Simulation summary

Compound, Space group, System, Theory, Remark, Result, measured
HP2-SiS2, -, -, r²SCAN, -, elastic constant (C46) -5.1 GPa, -
V3CrMg2O8, "R-3, No. 148", -, r2SCAN+U, -, electron density of states mass 13 m_e; effective density of conduction states at 300 K 1.1e+21 per cm³; distance to the next conduction band of its spin 0.00 eV; distance to the conduction bottom of the other spin 0.72 eV; hole mass 7.2 m_e; hole density of states mass 8.5 m_e, -
Bi3In8Ba3, "Immm, No. 71", -, r2SCAN+rVV10, -, reflectance (450 nm) 60 %; reflectance (550 nm) 61 %; reflectance (633 nm) 63 %; reflectance (650 nm) 64 %, -
GaAuAgMn, "P-4m2, No. 115", -, r²SCAN, -, mean Bader basin volume (Mn) 11.7 Å³; mean Bader basin volume (Ag) 17.6 Å³; mean Bader basin volume (Au) 21.9 Å³; mean Bader basin volume (Ga) 14.2 Å³, -
AgCu2AsTe4, I-42m, -, r2SCAN+rVV10, -, absorption of a small sphere in water (400 to 700 nm) 15 μm²/μm³; absorption of a small sphere in water (700 to 1350 nm) 7.3 μm²/μm³, -
CoFeHfSi2, "I-4m2, No. 119", Mössbauer hyperfine parameters of 57Fe, r²SCAN, -, isomer shift against α-iron (Fe) 0.07 mm/s; quadrupole splitting (Fe) 0.11 mm/s; field gradient Vzz (Fe) 0.68 ×10²¹ V/m²; field gradient's asymmetry (Fe) 0.00, -
SmCo2B2, I4/mmm, -, r²SCAN, -, mean interband ε2 from 800 to 2500 nm 23, -
LiCrW2O8, C2/c, -, r2SCAN+U, -, electron density of states mass 6.9 m_e; effective density of conduction states at 300 K 4.6e+20 per cm³; distance to the next conduction band of its spin 0.13 eV; hole mass 10 m_e; hole density of states mass 9.8 m_e; effective density of valence states at 300 K 7.7e+20 per cm³, -
PdK2CsO2, "Pnnm, No. 58", -, r2SCAN+rVV10, -, nearest neighbours (Pd–O) 1.94 Å; nearest neighbours (K–O) 2.56 Å; nearest neighbours (Cs–O) 3.15 Å, -
Sn2Ni2Zr, "P4/nmm, No. 129", Mössbauer hyperfine parameters of 119Sn, r²SCAN, -, mean isomer shift against CaSnO3 or SnO2 1.53 mm/s, -
CuTe2Br, P21/c, -, r2SCAN+rVV10, -, elastic constant (C44) 12.9 GPa; elastic constant (C55) 8.4 GPa; elastic constant (C66) 24.8 GPa; elastic constant (C15) 0.7 GPa; elastic constant (C25) 0.1 GPa; elastic constant (C35) -1.3 GPa, -
C15 Co2Pu, "Fd-3m, No. 227", -, r²SCAN, -, density 13.2 g/cm³, "density 13.35 g/cm³ (Cu2Mg type, X-ray)"
Pd8Cu2Au3, P2/m, -, r²SCAN, -, volume 15.4 Å³ per atom, -
Ba2CaPd2, Immm, -, r²SCAN, -, colour CIELAB (L*) 73; colour CIELAB (a*) 1; colour CIELAB (b*) 4; colour CIELAB (C*) 5, -
LaPt4Sn, F-43m, -, r²SCAN, -, states at the Fermi level 0.65 per eV per atom, -
MoSrAsO6, "P312, No. 149", -, r2SCAN+U, -, mean spins with what they induce (Mo) 1 μB, -
MnZnTeSe, "R3m, No. 160", -, r2SCAN+rVV10 shifted to the HSE06 gap, -, computed onset above band gap 0.18 eV; onset of direct absorption at 10 per μm 3.28 eV; direct absorption at 589 nm 0.00 per μm; efficiency of an ideal solar cell 0.5 μm thick by direct absorption 6.7 %, -
FeMoV2, "P4/mmm, No. 123", -, r²SCAN, -, states at the Fermi level 0.62 per eV per atom, -
RbPSe3, P3121, -, r2SCAN+rVV10, -, field gradient Vzz (Rb) 1.46 ×10²¹ V/m²; field gradient's asymmetry (Rb) 0.73; quadrupole coupling size (Rb) 4.73 MHz; highest NQR line (Rb) 2.56 MHz; field gradient Vzz (P) 3.29 ×10²¹ V/m²; field gradient's asymmetry (P) 0.55, -
Al3Ag4Mg, "C2/m, No. 12", -, r²SCAN, -, absorption of a small sphere in water (400 to 700 nm) 9.8 μm²/μm³; absorption of a small sphere in water (700 to 1350 nm) 3.7 μm²/μm³, -
LiK7Si8, "Pa-3, No. 205", -, r²SCAN, -, elastic constant (C11) 32.0 GPa; elastic constant (C12) 12.9 GPa; elastic constant (C44) 10.5 GPa, -
Ni4AlGe3, Cm, -, r²SCAN, -, nearest neighbours (Ni–Ge) 2.37 Å; nearest neighbours (Ni–Al) 2.41 Å, -
Ta5TiC4, "C2/m, No. 12", -, r²SCAN, "metallic, and in good metals electrons carry most of the heat", bulk over shear modulus 1.95; longitudinal sound speed 5.82 km/s; transverse sound speed 3.21 km/s; mean sound speed 3.58 km/s; Debye temperature 458 K; minimum lattice thermal conductivity 1.3 W/(m K), -
AsP, "P21/m, No. 11", -, HSE, -, computed band gap 0.24 eV, "P0.5As0.5 (alloy, Cmce): band gap 0.26 eV (absorption edge from polarised infrared reflection)"
Y6Bi3TeSe2, C2/m, -, r2SCAN+rVV10, -, volume 28.2 Å³ per atom, -
Pu3NpK4S8, "R-3m, No. 166", -, r2SCAN+rVV10, -, "electrons per atom (filled shells, K 3p) 6.0; band centre from the valence band top (filled shells, K 3p) -14.31 eV; electrons per atom (filled shells, Np 6d) 1.9; electrons per atom (filled shells, Np 5f) 4.2; band centre from the valence band top (filled shells, Np 5f) -0.41 eV; electrons per atom (filled shells, Pu 6d) 2.0", -
C15H15I2NO4S2, P-1, -, r2SCAN+rVV10, -, mean Bader charge (C) 0.26 e; mean Bader charge (H) 0.05 e; mean Bader charge (O) -1.15 e; mean Bader charge (N) -1.08 e; mean Bader charge (S) 0.28 e; mean Bader charge (I) 0.20 e, -
MnCrSrP2, "I-4m2, No. 119", -, r²SCAN, -, mean Bader charge (Sr) 1.46 e; mean Bader charge (Cr) 0.83 e; mean Bader charge (Mn) 0.73 e; mean Bader charge (P) -1.51 e, -
Rb2O2, "Immm, No. 71", -, r²SCAN, -, electron mass (along a) 0.62 m_e; electron mass (along c) 0.64 m_e; electron mass (along b) 0.98 m_e, -
PtNiZr, "Cmcm, No. 63", -, r²SCAN, -, elastic constant (C44) 34.3 GPa; elastic constant (C55) 117 GPa; elastic constant (C66) 86.3 GPa, -
AuK2H5, "I4mm, No. 107", -, r²SCAN, -, energy above hull 9 meV/atom; cohesive energy 2.32 eV/atom; density 3.38 g/cm³; formation energy with spin-orbit coupling -0.233 eV/atom, -
IrCrPdO6, "P-31c, No. 163", -, r²SCAN, -, magnetisation 0.13 T; spin polarisation at Fermi level 100 %, -